| formula | space group | system | functional | remark | result | measured |
|---|---|---|---|---|---|---|
| rhombohedral B1 Be2 F2 O3 Rb1 | No. 155 | - | DFT (r2SCAN) | without LO-TO splitting | highest Γ-point phonon frequency 1305 cm⁻¹ | - |
| monoclinic Na2 Sb1 Te4 Y1 | No. 10 | - | hybrid DFT (HSE06) | - | calculated VBM–CBM gap 1.41 eV | - |
| AlN | F-43m | -3% uniaxial strain along [110] | DFT (r2SCAN) | without LO-TO splitting | highest Γ-point phonon frequency 690 cm⁻¹ | AlN (F-43m): highest zone-centre phonon 646 cm⁻¹ (film, infrared spectroscopic ellipsometry) |
| triclinic Hf1 Nb5 S12 Ta1 Zr1 | No. 1 | - | TM | - | calculated VBM–CBM gap 0.40 eV | - |
| tetragonal K2 Se4 Ta1 Tl1 | No. 121 | -3.6% (001) biaxial strain, out-of-plane dimension fixed | DFT (PBEsol) | - | ΔE vs. the undeformed cell 11.97 meV per atom; average in-plane stress (tensile positive) -1.903 GPa | - |
| cubic Ir1 Nb6 Sn1 | No. 200 | - | rev-vdW-DF2 | - | V/N 18.0 Å^3/atom | - |
| beta-cristobalite SiO2 | No. 122 | applied [110]–[001] shear of +4.5% | hybrid DFT (HSE06) | - | lowest optical phonon frequency at Γ (imaginary shown as negative) 99.37 cm⁻¹ | - |
| orthorhombic Cr3 Ir1 Pt2 Zr6 | No. 65 | - | PET-OMat-S (machine-learned potential) | - | V/N 17.7 Å^3/atom | - |
| tetragonal Co2 Gd1 Si2 | No. 139 | - | PET-OMat-S (machine-learned potential) | - | V/N 14.9 Å^3/atom | - |
| Ti6InSn | P-6m2 | - | DFT-LDA | without LO-TO splitting | highest Γ-point phonon frequency 273 cm⁻¹ | - |
| trigonal Cd6 S5 Se1 | No. 157 | - | DFT (PBEsol) | - | lowest optical phonon frequency at Γ (imaginary shown as negative) 39.98 cm⁻¹ | - |
| tetragonal Cr2 P1 Si1 Y1 | No. 107 | - | DFT (PBEsol) | not the ground state | formation energy per atom -0.69 eV/atom | - |
| rhombohedral Bi1 I6 In1 Rb2 | No. 146 | P = 1 GPa | mBEEF | - | V/N 46.1 Å^3/atom | - |
| orthorhombic Al3 Cu2 Hf1 Ni1 Ti2 | No. 38 | - | AM05 | - | formation energy per atom -0.42 eV/atom | - |
| tetragonal Bi2 Ga3 In1 P2 | No. 115 | - | DFT (PBEsol) | - | V/N 26.7 Å^3/atom | - |
| Sc4NO3 | Pm-3m | - | hybrid DFT (HSE06) | - | bulk modulus B_0 203 GPa | - |
| IrNiSi2 | Pmm2 | - | hybrid DFT (HSE06) | - | V/N 12.4 Å^3/atom | - |
| MnTe2 | P-3m1 | - | rVV10 | - | magnetic moment per atom 1.03 Bohr magnetons per atom | - |
| HfZrNbN3 | P-6m2 | - | PET-MAD-S 1.6 (machine-learned potential) | - | V/N 11.4 Å^3/atom | - |
| monoclinic Cd1 I1 O2 Sb1 | No. 11 | - | hybrid DFT (HSE06) | - | calculated minimum direct band gap 2.749 eV; reciprocal of the direction-averaged inverse hole effective mass 0.729 mₑ; G_VRH 15.02 GPa; Young's modulus (Voigt–Reuss–Hill average) 40.99 GPa; isotropic Poisson ratio (VRH) 0.365; polycrystalline longitudinal sound velocity 3.375 km/s | - |
| monoclinic Cs1 Na1 Nb2 O6 | No. 6 | - | DFT (r2SCAN) | - | formation energy per atom -2.67 eV/atom | - |
| tetragonal Co1 Ta2 | No. 140 | +1% isotropic strain within the (110) plane | DFT (PBEsol) | - | V/N 15.2 Å^3/atom | unstrained Co1 Ta2 (I4/mcm): volume 15.49 Å³/atom (diffraction) |
| orthorhombic Cu4 K4 S3 Se1 | No. 44 | - | PET-MAD-S 1.6 (machine-learned potential) | - | polycrystalline transverse sound velocity 2.754 km/s; θ_D from elastic constants 322.9 K | - |
| tetragonal C1 Cd1 N2 | No. 122 | - | DFT-LDA | - | calculated minimum direct band gap 2.804 eV | - |
| ZrNbSi2 | P21/m | - | r²SCAN+SOC | - | formation energy per atom -0.78 eV/atom | - |
| tetragonal ordered Mg0.6Zn0.4Te | No. 119 | +2.25% strain along the [001] axis, no transverse cell relaxation | HSE12s | - | calculated minimum direct band gap 2.568 eV | - |
| rhombohedral Al2 As1 Ni3 | No. 166 | - | mBEEF | - | calculated VBM–CBM gap 0.00 eV | - |
| ZrTiPt2Cu2In2 | P-4m2 | - | DFT (PBEsol) | - | formation energy per atom -0.54 eV/atom | - |
| orthorhombic Ni2 Te1 | No. 63 | +0.5% isotropic strain within the (010) plane | PBEsol+DMFT | - | maximum long-time d-shell magnetic moment in the paramagnetic phase 0.163 Bohr magnetons; largest equal-time local magnetic moment of any d shell 1.009 Bohr magnetons; quasiparticle mass renormalisation 1.576 | - |
| tetragonal Cu1 Pd2 Ta1 | No. 139 | - | hybrid DFT (HSE06) | - | lowest optical phonon frequency at Γ (imaginary shown as negative) 140.5 cm⁻¹ | - |
| monoclinic Ag2 Co1 Ni3 | No. 10 | at the lattice parameters of CoNi3Cu2 | MACE-MPA-0 (machine-learned potential) | without LO-TO splitting | highest Γ-point phonon frequency 341 cm⁻¹ | - |
| tetragonal Ca3 Pt4 Zn1 | No. 139 | - | DFT (r2SCAN) | - | formation energy per atom -0.74 eV/atom | - |